Computed values

| Crystal | Space group | System | Theory | Remark | Calculated energy gap [eV] | experimental value |
|---|---|---|---|---|---|---|
| monoclinic Hf3 N6 Nb1 Ti2 | No. 12 | - | LAK | - | 0.0 | - |
| KAs | P212121 | at 3 GPa | HSE06@PBE | - | 1.5 | - |
| Br6 Cr1 Fe1 | - | free-standing 2D crystal | revPBE | not the ground state | 0.4 | - |
| PbCdGeS4 | I-4 | -1.2% biaxial strain in the (001) plane | HSE06@PBE | doubtful: the step to a band edge, which was taken from another method's bands, may not hold here | 2.8 | - |
| orthorhombic Ba1 O6 Sr1 Ti1 Zr1 | No. 25 | +1.5% biaxial strain in the (001) plane | GGA-PBE | - | 2.3 | - |
| rhombohedral C3 Ge5 Si2 | No. 160 | - | r²SCAN | - | 0.0 | - |
| GaAlAsSb | R3m | at 2 GPa | PBE0@PBE | - | 1.6 | - |
| hexagonal Al1 In1 O6 Sc2 | No. 187 | on the lattice of Sc2YAlO6 | HSE | - | 3.8 | - |
| VFeTiO5 | Cm | - | HSE | - | 1.8 | - |
| orthorhombic Ge3 Ni1 Pd5 | No. 38 | -2.4% biaxial strain in the (001) plane | BLYP | - | 0.0 | - |
| Ca2ZrTiO6 | Pmm2 | - | HSE | - | 4.6 | - |
| rhombohedral F4 Pb1 Sr1 | No. 166 | -2% biaxial strain in the (0001) plane | HSE06@PBE | - | 5.9 | - |
| cubic Cd1 I3 K1 | No. 221 | on the lattice of KGeI3 | GGA-PBEsol | - | 0.0 | - |
| tetragonal As3 Ga1 In2 | No. 119 | -0.8% biaxial strain in the (001) plane | HSE | - | 0.4 | - |
| rhombohedral Al1 In2 O6 Y1 | No. 146 | on the lattice of ScIn2AlO6 | B3LYP | - | 4.9 | - |
| cubic Bi1 Cs2 F6 Rb1 | No. 225 | +1.6% biaxial strain in the (001) plane | GGA-PBE | - | 4.7 | - |
| rhombohedral Na1 Nb1 O3 | No. 160 | +1.6% biaxial strain in the (0001) plane | r²SCAN | - | 2.8 | unstrained Na1 Nb1 O3 (Pbcm): band gap 3.4 eV (photoconductivity) |
| rhombohedral Au1 Cu1 Sn2 | No. 148 | +1% biaxial strain in the (0001) plane | DFT-LDA | - | 0.0 | - |
| LaTaO4 | P-4m2 | - | HSE | - | 3.5 | - |
| trigonal Au1 Pd1 Sn2 | No. 164 | +2% uniaxial strain along [0001] | DFT-LDA | - | 0.0 | - |
| tetragonal Ge1 Sb2 Te4 | No. 119 | at 1 GPa | DFT-LDA | - | 0.0 | - |
| orthorhombic In1 Li1 O1 Te1 | No. 25 | +1.6% biaxial strain in the (001) plane | DFT-LDA | - | 0.0 | - |
| WMoTe4 | - | sheet | HSEsol | - | 1.5 | - |
| B1 LiBr | - | - | GW (G0W0 from PBE) | - | 7.2 | band gap 7.6 eV (rock salt, mostly low-temperature values) |
| orthorhombic Hf3 N8 Zr3 | No. 44 | - | r²SCAN | - | 1.1 | - |
| hexagonal Ga2 Se1 Te1 | No. 187 | -1% uniaxial strain along [11-20] | HSE | - | 1.0 | GaTe0.5Se0.5 (alloy, monoclinic, C2/m): band gap 1.8 eV (nanostructure, photoluminescence) |
| cubic F3 Hg1 Mg1 | No. 221 | - | AM05+U | - | 0.0 | - |
| hexagonal Al1 B5 N6 | No. 187 | - | PBE+D3(BJ) | - | 3.0 | - |
| orthorhombic Ba2 O6 Sn1 Ti1 | No. 25 | at 9 GPa | revPBE | - | 2.1 | - |
| orthorhombic S4 Sn1 V1 | No. 65 | at 1.5 GPa | GGA-PBE | - | 0.0 | - |
| tetragonal In1 P2 Ti1 | No. 123 | on the lattice of ScInP2 | rVV10 | - | 0.0 | - |
| Cd4SnSiO8 | I-4 | - | HSEsol | - | 2.4 | - |